First-principles data

- CuSn(BO3)2 [P-1]: r2SCAN+U formation energy -2.1 eV per atom
- C7H10F6O4 [C2/c]: r2SCAN+rVV10 volume 9 Å³ per atom
- InSc [P4/mmm]: r²SCAN formation energy -0.6 eV per atom
- Zr2Cu2Ga [Immm]: r²SCAN formation energy -0.3 eV per atom
- cadmium dolomite (C2CdMgO6): r²SCAN volume 10 Å³ per atom; vs observed: volume = 10.30 Å³/atom (diffraction)
- Br4Cs2Cu [Pnma]: r2SCAN+rVV10 volume 36 Å³ per atom; vs observed: volume = 37.52 Å³/atom (diffraction)
- C12H10N2O7S2Zn2 [P-1]: r2SCAN+rVV10 bulk over shear modulus 2.37, longitudinal sound speed 3.87 km/s, transverse sound speed 2.01 km/s, mean sound speed 2.25 km/s, Debye temperature 311 K, minimum lattice thermal conductivity 0.94 W/(m K)
- N4Sc4Zr [I4/m]: HSE06 calculated band gap 0.0 eV